Q: What does r²SCAN give for InGa3Al2N6 [Cm] (+2% biaxial strain in the (001) plane, other dimensions held)?
A: The calculated smallest direct gap is 1.886 eV.

Q: What does HSE06 give for a 2D sheet of SnHfSe2S2 (uniaxially strained in-plane by -1.6%, normal to a shortest lattice vector)?
A: The calculated smallest direct gap is 1.096 eV.

Q: What does HSEsol give for HfZrO4 [P-4m2] (on the lattice of HfGeO4)?
A: The calculated smallest direct gap is 6.077 eV.

Task: estimate the GLLB-SC result for vacancy-ordered double perovskite SnRb2Br6 (-1.5% equibiaxial strain in (001)).
Answer: calculated smallest direct gap 2.638 eV

Q: What does r²SCAN give for MgCsI3 [No. 194]?
A: The calculated smallest direct gap is 3.825 eV.
When MgCsI3 (P63/mmc) is measured, the band gap is 4.8 eV (CsNiCl3 type, approximate value).

Task: estimate the HSE06@PBE result for Ge3Sn3N8 [No. 44].
Answer: calculated smallest direct gap 1.251 eV

Task: estimate the HSE06 result for a 2D sheet of GaS.
Answer: calculated smallest direct gap 3.845 eV

Task: estimate the vdW-DF result for CdMgSSe [No. 160].
Answer: calculated smallest direct gap 1.660 eV

Q: What does optB88-vdW give for Sr2NCl [No. 166]?
A: The calculated smallest direct gap is 2.041 eV.

Q: What does r²SCAN give for In3ScGa2N6 [No. 5]?
A: The calculated smallest direct gap is 1.716 eV.

Task: estimate the GW (G₀W₀@PBE) result for ε-FeSi [P213] (+2% biaxial strain in the (111) plane) (remark: doubtful: the step to a band edge, which was taken from another method's bands, may not hold here).
Answer: calculated smallest direct gap 0.170 eV
As measured, unstrained FeSi (cubic FeSi (B20), P213) has a smallest direct gap of 0.07 eV (single crystal, 7 K, spectroscopic ellipsometry).

Task: estimate the HSE06@PBE result for Zn2STe [No. 160].
Answer: calculated smallest direct gap 1.036 eV

Task: estimate the GW (G₀W₀@PBE) result for MoSSe [No. 186] (remark: doubtful).
Answer: calculated smallest direct gap 2.095 eV

Task: estimate the PBE result for AlGaIn2N4 [No. 7] (+0.8% equibiaxial strain in (001)).
Answer: calculated smallest direct gap 0.688 eV

Task: estimate the HSE06 result for TiSi2C3 [No. 186].
Answer: calculated smallest direct gap 1.931 eV

Q: What does GLLB-SC give for a 2D sheet of CdI2?
A: The calculated smallest direct gap is 4.080 eV.

Task: estimate the HSE06 result for a 2D sheet of TiSSe (constrained to the SnSSe lattice).
Answer: calculated smallest direct gap 1.121 eV

Q: What does HSE06@PBE give for SnGeSi2O8 [No. 1] (+1% equibiaxial strain in (001))?
A: The calculated smallest direct gap is 4.902 eV.

Task: estimate the r2SCAN+rVV10 result for WMoS3Se [Cm] (+1.5% biaxial strain in the (100) plane).
Answer: calculated smallest direct gap 1.557 eV

Task: estimate the GW (G₀W₀@PBE) result for tetragonal BaTiO3 [P4mm] (-1.2% biaxial strain in the (001) plane).
Answer: calculated smallest direct gap 4.089 eV
In experiments on unstrained BaTiO3 (tetragonal, P4mm), the smallest direct gap is 3.13 eV (single crystal, 298 K, from k^2 extrapolation, optical absorption edge).

Task: estimate the PBE0@PBE result for ZnMgSe2 [No. 186] ((0001)-plane biaxial strain: +3.6%, cell clamped out of plane).
Answer: calculated smallest direct gap 3.124 eV

Q: What does PBE0@PBE give for In3P2As [No. 9]?
A: The calculated smallest direct gap is 1.603 eV.

Task: estimate the PBEsol result for wurtzite MgO [P63mc] (at 3 GPa).
Answer: calculated smallest direct gap 3.392 eV
Measurements on MgO (rock-salt, Fm-3m) at ambient pressure find a band gap of 7.8 eV (approximate).

Q: What does HSE06+D4 give for Ga3AlSb3As [No. 8]?
A: The calculated smallest direct gap is 0.492 eV.

Task: estimate the HSE06@PBE result for AlGaLi2O4 [No. 12] (+2% equibiaxial strain in (001)).
Answer: calculated smallest direct gap 6.264 eV

Q: What does GW (G₀W₀@PBE) give for WO3 [No. 221]?
A: The calculated smallest direct gap is 2.139 eV.
In the lab, WO3 (P21/c) shows a smallest direct gap of 3.5 eV (direct optical gap, photoelectrochemical).

Q: What does optB88-vdW give for ZnMg5O6 [No. 65] (under 7.5 GPa)?
A: The calculated smallest direct gap is 4.031 eV.

Q: What does PBE0 give for Al2Mg3N4 [No. 15]?
A: The calculated smallest direct gap is 4.610 eV.

Q: What does LDA give for Ta2LuYO8 [No. 3]?
A: The calculated smallest direct gap is 4.291 eV.

Q: What does PBEsol give for GaAs [F-43m] (on the lattice of GaP)?
A: The calculated smallest direct gap is 1.055 eV.
In the lab, unstrained GaAs (zincblende, F-43m) shows a band gap of 1.4 eV.

Task: estimate the B3LYP result for Cd2STe [P3m1].
Answer: calculated smallest direct gap 1.266 eV

Task: estimate the PBEsol result for ZrSnCa2O6 [No. 225].
Answer: calculated smallest direct gap 3.732 eV